DFT results

WPt2Cu [P4/mmm] / EAM (force field) / volume: 14.7 Å³/atom
Bi3Sb5P6Se2 [Cm, no. 8] / PET-OMat-S (machine-learned potential) / volume: 26.2 Å³/atom
AlSiP3 [Pnma, no. 62] / DFT-r2SCAN / volume: 17.8 Å³/atom; vs measured: volume 17.61 Å³/atom (diffraction)
Rh2Co3Ni [C2/m] / DFT-PBEsol / volume: 11.6 Å³/atom
USbAs [P4/nmm, no. 129] / PET-OMat-S (machine-learned potential) / volume: 24.2 Å³/atom; vs measured: volume 24.32 Å³/atom (diffraction)
InGa3P4 [Pm-3m, no. 221] / DFT-PBEsol / volume: 17.5 Å³/atom
ScHfRuCo [P4mm, no. 99] / DFT-r2SCAN / volume: 16.2 Å³/atom
BaC2 [C2/c, no. 15] / DFT-HSE06 / volume: 23.3 Å³/atom